Calculated properties

| Formula | Space group | Case | measured | Method | Atomic volume [Å3/atom] |
|---|---|---|---|---|---|
| Cd5HgS3Te3 | P3m1 | -1% biaxial strain in the (11-20) plane | - | MACE-MPA-0 (machine-learned potential) | 31.3 |
| wurtzite AlN | P63mc | - | volume 10.43 Å³/atom (diffraction) | r²SCAN | 10.4 |
| Zn5S2Te3 | R3m | -0.75% uniaxial strain along [1-100] | - | GGA-PBEsol | 24.2 |
| tetragonal MnMoB2 | I-4m2, tetragonal | - | - | MACE-MPA-0 (machine-learned potential) | 9.3 |
| monoclinic ordered AlP0.6As0.4 | Cm, monoclinic | - | - | PET-OMat-S (machine-learned potential) | 21.9 |
| Hf2ZrSiO8 | Pmm2 | - | - | GGA-PBEsol | 10.4 |
| monoclinic Cu2ScAlO4 | C2/m, monoclinic | - | - | MACE-MPA-0 (machine-learned potential) | 11.7 |
| ZrWS2 | Pmm2 | -3% uniaxial strain along [010] | - | GGA-PBE | 15.9 |